DFT results

Compound  Space group  Case  Functional  Result  experiment
cubic barium zirconate  Pm-3m  -  HSEsol+SOC  calculated bandgap energy 4.58 eV  band gap = 5.0 eV (perovskite, powder, optical spectroscopy)
GaAl2BN4  I-4  at 9 GPa  DFT (PBEsol)  atomic volume 9.1 Å^3/atom  -
Na4Be4AsP3  Imm2  -  hybrid DFT (HSE06)  calculated E_g^dir 1.970 eV  -
pentalithium aluminate  P2/m  -  SevenNet-l3i5 (machine-learned potential)  formation enthalpy -2.10 eV atom⁻¹  -